Sr2ZrPbO6 (P4/mmm), on the lattice of Ba2ZrPbO6
functional: PET-OMat-S (machine-learned potential)
lowest optical phonon frequency at Γ (imaginary shown as negative): -157.8 1/cm

WSTe (P3̄m1, no. 164)
functional: GW (G0W0@PBE)
calculated lowest direct bandgap: 1.940 eV

CuBa₂Te₃ (P6̄, no. 174)
functional: PBE+D3(BJ)
electronic density of states at the Fermi level N(EF): 1.347 states/eV per atom

ZrGeSiO₆ (P2, no. 3)
functional: HSE06@PBE
calculated energy band gap: 6.4 eV

NaCl-type indium monotelluride, under 1 GPa pressure
functional: GGA-PBEsol
average volume per atom: 28 A^3/atom
measured: InTe (Fm-3m) at ambient pressure: volume = 29.22 Å³/atom (diffraction)

rubidium aluminate (Fd3̄m, no. 227), +0.8% equibiaxial strain in (001)
functional: RPBE
energy relative to the unstrained structure: 0.579 meV/atom
mean in-plane stress σ∥ (positive = tensile): 0.663 GPa

cubic cesium lead fluoride, -1% equibiaxial strain in (001)
functional: DFT-LDA
lowest optical phonon frequency at Γ (imaginary shown as negative): -93.49 1/cm

AuInSe2 (P-4m2)
functional: r²SCAN
formation energy per atom: -0.4 eV/atom